formula  symmetry  case  experimental value  method  remark  result
Co1 Mg4  Ibam, no. 72  -  -  DFT (PBEsol)  doubtful  density of electronic states g(E) within roughly 0.2 eV on either side of the Fermi level 0.539 states/eV per atom
LiZrPtIn  P4/nmm  -  -  DFT (PBEsol)  -  minimum optical phonon frequency ω_min at the Γ point (imaginary modes negative) 54.55 cm⁻¹
ordered KPbAs0.5Sb0.25P0.25  Cm, no. 8  -  -  DFT (r2SCAN)  -  theoretical direct gap E_g,dir 0.760 eV
Bi1 Mn1 Pd5  P4/mmm, no. 123  uud state  -  optB86b-vdW  -  max. atomic spin moment m_s 3.935 μB
Au4 Ba2 In1 Si3  P-4m2, no. 115  -  -  AM05  -  mean atomic volume 22.0 Å³ per atom
Cu4 Zn1 Zr1  F-43m, no. 216  -  -  hybrid DFT (HSE06)  -  formation enthalpy -0.14 eV per atom
Co7 Na4 O16  P2_1, no. 4  -  -  DFT (r2SCAN)  -  mass density 4.343 g cm⁻³; mean nearest-neighbour distance 1.864 Å; lattice parameter a 8.240 Å; unit cell dimension b 8.413 Å; lattice parameter c 8.389 Å; conventional-cell β 91.02 deg
Bi1 O4 Y1  I4_1/amd, no. 141  at the lattice parameters of YVO4  -  mBJ  -  theoretical direct gap E_g,dir 2.685 eV
LuAuO2  R-3m  -  -  vdW-DF-C09  -  theoretical band gap 2.10 eV
In1 Si1 Te3  -  2D form, biaxial in-plane strain ε = -1.5%  -  hybrid DFT (HSE06)  -  conduction-band effective mass 0.34 mₑ
Br3 Fe1  R-3, no. 148  pressurized to 1 GPa  -  hybrid DFT (HSE06)  -  total magnetic moment per atom 0.00 Bohr magnetons per atom
AlB2-type HfB2  P6/mmm  -  -  MGGAC  -  density of electronic states g(E) within roughly 0.2 eV on either side of the Fermi level 0.090 states/eV per atom
Ag2 Au7 In2  C2/m, no. 12  under uniaxial strain of +0.5% in the [001] direction  -  DFT (r2SCAN)  -  density of electronic states g(E) within roughly 0.4 eV on either side of the Fermi level 0.280 states/eV per atom
ordered Cs0.5Rb1.5PdH4  P-4, no. 81  -  -  MACE-MPA-0 (machine-learned potential)  -  mean atomic volume 22.2 Å³ per atom
Cu2 Ga5 Ti1  I4/mmm, no. 139  (001) in-plane biaxial strain of -0.5%  -  DFT (PBEsol)  -  density of electronic states g(E) within roughly 0.2 eV on either side of the Fermi level 0.286 states/eV per atom; strain-induced change in total energy 0.323 meV atom⁻¹; mean in-plane stress σ_∥ (positive = tensile) -0.737 GPa
C4 Mg1 N8 Sn3  R-3m, no. 166  -  -  DFT (r2SCAN)  -  formation enthalpy -0.01 eV per atom
Cu2CrSiSe4  I-42m  -  -  PET-OMat-S (machine-learned potential)  -  C44 30.01 GPa; Poisson's ratio ν_H in the Hill approximation 0.361; isotropic aggregate V_P 4.142 km s⁻¹; transverse wave speed c_T in a polycrystalline solid 1.934 km s⁻¹; Debye temperature from elastic constants 231.6 K
SnMo2S8  C2/m  -  -  r2SCAN-L  -  density of electronic states g(E) within roughly 0.4 eV on either side of the Fermi level 0.425 states/eV per atom
ordered Cd0.75Mg0.25O  Cmmm, no. 65  -  -  hybrid DFT (HSE06)  doubtful: it includes the strain energy of another functional's geometry  formation enthalpy -1.44 eV per atom
SrCaTe4  P4/nbm  -  -  hybrid DFT (HSE06)  -  theoretical direct gap E_g,dir 1.704 eV; median energy of optical transitions 4.589 eV
P1 Pb1 Zr2  P6_3/mmc, no. 194  (10-10) in-plane biaxial strain of -0.5%  -  PET-MAD-S 1.6 (machine-learned potential)  -  mean atomic volume 22.0 Å³ per atom
Au3 Cu1  Imm2, no. 44  -  Au3 Cu1 (phase not stated): formation enthalpy = -16.1 kJ/mol, or -0.0417 eV/atom (298 K)  DFT (r2SCAN)  -  formation enthalpy 0.00 eV per atom
Lu2 O1 S2  P2_1/c, no. 14  pressurized to 7.5 GPa  -  DFT (PBEsol)  doubtful  conduction-band effective mass 1.30 mₑ
HfSiO4  I41/amd  +1% uniaxial strain along [001]  -  HSE06+BSE  -  binding energy E_b of the lowest-energy direct exciton 1.004 eV; E_opt (first bright exciton) 6.621 eV; refractive index at λ = 589 nm from the Bethe–Salpeter equation 2.022
RhZn2Ga  P21/m  -0.5% biaxial strain in the (001) plane  -  PET-MAD-S 1.6 (machine-learned potential)  -  strain-induced change in total energy 0.492 meV atom⁻¹; mean in-plane stress σ_∥ (positive = tensile) -1.134 GPa
Mn1 Pd3 Zn4  P4/mmm, no. 123  (001) in-plane biaxial strain of -2%  -  DFT (PBEsol)  -  density of electronic states g(E) within roughly 0.2 eV on either side of the Fermi level 0.444 states/eV per atom; spin polarization near E_F -9.43 %; max. atomic spin moment m_s 2.796 μB; strain-induced change in total energy 1.187 meV atom⁻¹; mean in-plane stress σ_∥ (positive = tensile) -0.447 GPa
Li3VO4  C2/m  on the lattice of Li3NbO4  unstrained Li3VO4 (Pmn21): optical gap = 3.87 eV (single crystal, UV-visible transmission edge)  GW (G0W0@r2SCAN)  -  theoretical band gap 2.67 eV
Br1 Cl1 F1 H3 Pb1  Pnma, no. 62  at the lattice parameters of SnH3BrClF  -  HSE06+D3(BJ)  -  conduction-band effective mass 1.48 mₑ
As1 Cu1 Ga2 S2  I-4m2, no. 119  -  -  MVS  -  conduction-band effective mass 0.20 mₑ
C3 Hf1 Nb1 Ta2  R3m, no. 160  -  -  SevenNet-l3i5 (machine-learned potential)  -  formation enthalpy -0.65 eV per atom
Li1 Rh1 Tl1 V1  F-43m, no. 216  -  -  DFT (PBEsol)  without LO-TO splitting  top zone-centre optical mode 408 cm⁻¹
Mg1 Pb4 S1 Se4  I4/m, no. 87  pressurized to 3 GPa  -  DFT (r2SCAN)  -  harmonic average of the effective mass of holes over crystal directions 0.201 mₑ